Benchmark for NaBO2 (R-3c)

Density. Calculations give 2.54 g/cm³ with DFT (r2SCAN), 2.48 g/cm³ with hybrid DFT (HSE06), 2.6 g/cm³ with r2SCAN+rVV10 and 2.51 g/cm³ with DFT-PBEsol. In the lab it is 2.464 g/cm³ (hexagonal).

Formation energy. Calculations give -2.258 eV/atom with DFT-PBE, -2.435 eV/atom with DFT (r2SCAN), -2.297 eV/atom with MS2, -2.501 eV/atom with DFT (LDA), -2.381 eV/atom with optB86b-vdW, -2.371 eV/atom with rev-vdW-DF2, -2.391 eV/atom with HSE06+D3, -2.29 eV/atom with DFT-PBEsol, -2.394 eV/atom with BLYP, -2.444 eV/atom with PET-MAD (a learned potential that was trained on r2SCAN), at its own relaxed structure and not DFT's, -2.34 eV/atom with PBE0, -2.336 eV/atom with hybrid DFT (HSE06), -2.5 eV/atom with RPA, on the r2SCAN structure and -2.378 eV/atom with HSEsol. In the lab it is -977 kJ/mol, or -2.531 eV/atom (formation enthalpy, 298 K), -231.7 kcal/mol, or -2.512 eV/atom (formation enthalpy), -1958.1 kJ/mol for Na2B2O4, or -2.5368 eV/atom (formation enthalpy, 298 K) and -975.7 kJ/mol, or -2.528 eV/atom (formation enthalpy, 298 K).

Volume. Calculations give 10.54 Å³/atom with SCAN, 10.46 Å³/atom with HSE06+D3, 10.74 Å³/atom with DFT (r2SCAN), 10.51 Å³/atom with r2SCAN+D3, 10.91 Å³/atom with revPBE+D3, 10.58 Å³/atom with r2SCAN0, 11.39 Å³/atom with DFT-PBE, 10.86 Å³/atom with optB86b-vdW, 11.03 Å³/atom with hybrid DFT (HSE06), 10.88 Å³/atom with DFT-PBEsol, 10.52 Å³/atom with r2SCAN+rVV10, 10.15 Å³/atom with DFT (LDA), 11.01 Å³/atom with PBE0 and 11.24 Å³/atom with B3LYP. Measurements give 11.08 Å³/atom (diffraction).

Lattice constant a. Calculations give 11.86 Å with DFT (r2SCAN), 11.72 Å with DFT (LDA), 11.88 Å with hybrid DFT (HSE06), 11.88 Å with PBE0, 11.82 Å with HSEsol, 11.99 Å with vdW-DF-cx, 11.83 Å with r2SCAN+rVV10, 12.13 Å with RPBE, 11.83 Å with r2SCAN+D4, 12.11 Å with revPBE, 11.8 Å with SCAN, 11.95 Å with AM05, 11.9 Å with DFT-PBEsol and 11.99 Å with DFT-PBE. In the lab it is 11.925 Å (X-ray diffraction), 11.94 Å and 11.93 Å.

Lattice constant c. Calculations give 6.908 Å with RPBE, 6.34 Å with r2SCANh, 6.592 Å with B3LYP, 6.312 Å with vdW-DF3-opt2, 6.346 Å with DFT (r2SCAN), 6.374 Å with vdW-DF-cx, 6.861 Å with revPBE, 6.375 Å with DFT-PBEsol, 6.495 Å with hybrid DFT (HSE06), 6.594 Å with DFT-PBE, 6.484 Å with PBE0, 6.303 Å with r2SCAN+D4, 6.144 Å with DFT (LDA) and 6.255 Å with r2SCAN+rVV10. Measurements give 6.439 Å (X-ray diffraction) and 6.46 Å.